Calculations on PtSiS3 (space group C2/m, no. 12) with rSCAN (remark: doubtful: it includes the strain energy of another functional's geometry) yield a formation energy of -0.6 eV per atom. Calculations on PbHfO3 (space group Ima2) with GGA-PBEsol yield a lowest optical phonon at the zone centre (negative if imaginary) of 52.28 cm⁻¹. Calculations on Nb5Ta3 (space group P4/mmm, no. 123) with mBEEF yield a volume of 17 Å³ per atom. With GGA-PBEsol, we obtain for Zn4CdS4Te (space group R3m, no. 160) (remark: without LO-TO splitting) a highest zone-center phonon of 334 cm⁻¹. Calculations on RhIr3Fe (space group Cm, no. 8) with DFT-LDA (remark: not the ground state) yield a density of states within about 0.4 eV of the Fermi level of 1.161 states/eV per atom, a spin polarisation near the Fermi level of 0.89 % and a largest spin moment on one atom of 2.290 μB. Calculations on ZnPdV4 (space group P4/mmm, no. 123) with GGA-PBEsol (remark: doubtful: the cell is unstable against strain in DFT) yield an elastic constant C11 of 320.4 GPa, an elastic constant C12 of 122.2 GPa, an elastic constant C13 of 126.3 GPa, an elastic constant C33 of 303.5 GPa and an elastic constant C44 of 64.68 GPa. With rVV10, we obtain for SnIrSe4 (space group C2/m, no. 12) ((100) plane strained biaxially by -0.8%) a density of states within about 0.2 eV of the Fermi level of 0.679 states/eV per atom, an energy relative to the unstrained cell of 1.352 meV/atom and a mean in-plane stress, positive in tension of -1.089 GPa. Calculations on LaSr2NaS4 (space group P2/m, no. 10) with mBJ yield an electron effective mass of 0.97 electron masses. Calculations on GaY (space group Cmcm, no. 63) with r²SCAN yield a density of 5.510 g/cm³, a mean distance to the nearest neighbour of 2.827 Å, a lattice constant a of 4.340 Å, a lattice constant b of 10.84 Å, a lattice constant c of 4.066 Å and a mean distance from the Ga site to its 9 nearest neighbours of 2.985 Å. When it is measured, a = 4.302, b = 10.86, c = 4.073 Å (diffraction, on the paper's own axes). With MS1, we obtain for ScZrAl4 (space group F-43m) a volume of 18 Å³ per atom. With HSE, we obtain for CuSr2O3 (space group Immm, no. 71) ((001) plane strained biaxially by -1.2%) a density of states within about 0.2 eV of the Fermi level of 0.089 states/eV per atom, an energy relative to the unstrained cell of 2.405 meV/atom and a mean in-plane stress, positive in tension of -2.295 GPa. With r²SCAN, we obtain for Zn3Sn3SbP5 (space group Cm) a density of states within about 0.4 eV of the Fermi level of 0.098 states/eV per atom and an energy of mixing from ZnSnP2 and ZnSnSb2 in the R3m structure of 34.86 meV/atom. With MS2, we obtain for InIrZrMg (space group F-43m, no. 216) (under uniaxial strain of -3% in the [110] direction) a calculated smallest direct gap of 1.329 eV. With GGA-PBEsol, we obtain for CuAgHf2 (space group P4mm, no. 99) a lowest optical phonon at the zone centre (negative if imaginary) of 116.4 cm⁻¹. Calculations on inverse Heusler CoFe2Ge with PET-OMat-S (machine-learned potential) yield a shear modulus (Hill average) of 84.33 GPa, a Young's modulus (Hill average) of 221.8 GPa, an elastic constant C11 of 264.2 GPa, an elastic constant C12 of 167.0 GPa, an elastic constant C44 of 121.9 GPa and a Poisson's ratio (Hill average) of 0.315. With GGA-PBEsol, we obtain for In3Al5 (space group Amm2, no. 38) (remark: doubtful: the cell and its end members may not have kept one structure) an energy of mixing from Al and In in the P63/mmc structure of 153.9 meV/atom.